ScV4Al8 [I4/mmm]
functional: DFT-LDA
density of electronic states g(E) within roughly 0.4 eV on either side of the Fermi level: 0.717 states/eV per atom

Ta4Mn5NbNi2 [C2/m, no. 12]
functional: DFT (PBEsol)
density of electronic states g(E) within roughly 0.4 eV on either side of the Fermi level: 1.077 states/eV per atom
G_Hill: 106.0 GPa
VRH-averaged elastic modulus E: 279.2 GPa
Γ-point frequency of the computational cell's topmost phonon branch: 362.9 cm^-1
Ta2Nb3Ni–Ta2Mn3Ni mixing energy (R-3m endmembers as reference): 26.81 meV/atom
Poisson's ratio (Voigt–Reuss–Hill average): 0.318

BaCoSi2 [Pmmn, no. 59], strontium substitutional on barium (SrBa), site fraction 1/8
functional: PET-MAD-S 1.6 (machine-learned potential)
substitution energy E_sub: 0.1 eV

NbPtSi(010) [Pnma, no. 62], 3.8-Å-thick slab
functional: r2SCAN meta-GGA
mean NN distance: 2.434 Å
separation of the film's two opposite outermost atomic planes: 2.373 Å
minimum interatomic distance: 2.410 Å

LaAlNb2O8 [P2, no. 3]
functional: DFT (PBEsol)
ΔE_f: -3.0 eV per atom

Pb3Sc4O9 [R-3m, no. 166]
functional: HSE06 hybrid DFT
ΔE_f: -2.6 eV per atom

SrPd5Bi2, (001) film, about 12 Å thick (on the ordered crystal's own axes), with Pb for the outermost Bi
functional: vdW-DF-cx
density of electronic states g(E) within roughly 0.2 eV on either side of the Fermi level: 0.811 states/eV per atom

BaPb4Se5(010) [Immm, no. 71], 6.2-Å-thick slab
functional: DFT (PBEsol)
theoretical lowest direct bandgap: 1.161 eV

NaSr3Sb2H [Immm]
functional: DFT (PBEsol)
G_Hill: 25.55 GPa
VRH-averaged elastic modulus E: 61.76 GPa
Poisson's ratio (Voigt–Reuss–Hill average): 0.208
longitudinal sound speed in the polycrystalline material: 3.976 km s⁻¹
polycrystalline shear wave velocity: 2.413 km s⁻¹

Ru3Co5Si8 [R3], neutral Ru-on-Co antisite (next to 7 Si), 32-atom cell
functional: r2SCAN meta-GGA
average outward breathing displacement of the defect's nearest neighbours: 0.035 Å
displacement d_max of the most displaced host atom: 0.076 Å

V2ZnHg3Ga2 [Fmmm, no. 69]
functional: PET-OMat-S (machine-learned potential)
atomic volume: 17 Å^3/atom

SrRh2Bi2(010) [P2_1/m, no. 11], 7.1-Å-thick slab
functional: MS0
density of electronic states g(E) within roughly 0.2 eV on either side of the Fermi level: 0.653 states/eV per atom

VNi14Ge [P4/mmm], neutral O interstitial, 32-atom cell, from the pure elements
functional: r2SCAN meta-GGA
formation energy E_f: 0.2 eV

FeCo2Ga [Fm-3m, no. 225]
functional: r2SCAN+rVV10
density of electronic states g(E) within roughly 0.4 eV on either side of the Fermi level: 0.447 states/eV per atom
spin polarization around the Fermi energy: -18.64 %
maximum atom-resolved spin moment: 2.954 μ_B

Ac4O4Br3Cl [I4mm, no. 107]
functional: DFT (PBEsol)
ΔE_f: -3.1 eV per atom

Ti5Te4 [I4/m, no. 87]
functional: DFT (PBEsol)
atomic volume: 21 Å^3/atom
experiment: volume 21.65 Å³/atom (diffraction)

zinc-blende InAs [F-43m]
functional: HSE06 hybrid DFT
theoretical gap between the highest occupied and lowest unoccupied levels: 0.374 eV

MgCd3Zn2O6 [R3, no. 146], aluminum substitutional on magnesium (AlMg), site fraction 1/4
functional: r2SCAN meta-GGA
theoretical maximum bandgap in the neighbourhood of the Fermi energy: 0.692 eV
theoretical gap between the highest occupied and lowest unoccupied levels: 0.000 eV

SrAuZnGa2 [I-4m2, no. 119], neutral interstitial hydrogen (H(i)), calculated in a cell of 25 atoms
functional: r2SCAN+SOC
density of electronic states g(E) within roughly 0.4 eV on either side of the Fermi level: 0.377 states/eV per atom

HfTiPt2Se8 [C2], neutral Ti-on-Pt antisite (site 1 of 2), 36-atom cell, from the pure elements
functional: HSE06+D3(BJ)
remark: doubtful: it includes the strain energy of another functional's geometry
formation energy E_f: -2.5 eV

YZr2Cu9 [R-3m], neutral Cu vacancy (site 1 of 3), 36-atom cell
functional: r2SCAN meta-GGA
average outward breathing displacement of the defect's nearest neighbours: -0.059 Å
displacement d_max of the most displaced host atom: 0.182 Å

monoclinic BaBiO3 [C2/m, no. 12]
functional: PBEsol+U
theoretical gap between the highest occupied and lowest unoccupied levels: 0.093 eV

CoAgCu3 [I4mm, no. 107], neutral silver-on-cobalt antisite defect (AgCo), 25-site supercell, all Δμ = 0 relative to the elemental phases
functional: r2SCAN+rVV10
remark: doubtful: it includes the strain energy of another functional's geometry
formation energy E_f: 0.1 eV

MgCd5S6 [R3], neutral Cd interstitial, 24-atom cell
functional: DFT (PBEsol)
theoretical maximum bandgap in the neighbourhood of the Fermi energy: 0.845 eV
theoretical gap between the highest occupied and lowest unoccupied levels: 0.845 eV